First-principles data

At the r2SCAN level, Zr4C2AsS in P-6m2 shows a CIE L* of 69, an a* value of 7, a b* coordinate in CIELAB colour space of -2 and a CIE 1976 a,b chroma of 8.
According to HSE06, Ca8AuP5 in I-4 has a calculated direct band gap of 1.86 eV, a calculated SOC-corrected band gap of 1.42 eV and a calculated minimum vertical band gap in the presence of SOC of 1.61 eV.
At the r2SCAN+rVV10 level, La8Sb4AsSe3 in R-3m shows a Se 4p PDOS at EF (states/eV/Se atom) of 0.052.
According to r2SCAN, Ce2Zn6Ge3 in P-62m has a mean atomic volume of 18.8 Å³ per atom. As measured, it has a volume of 19.10 Å³/atom (diffraction).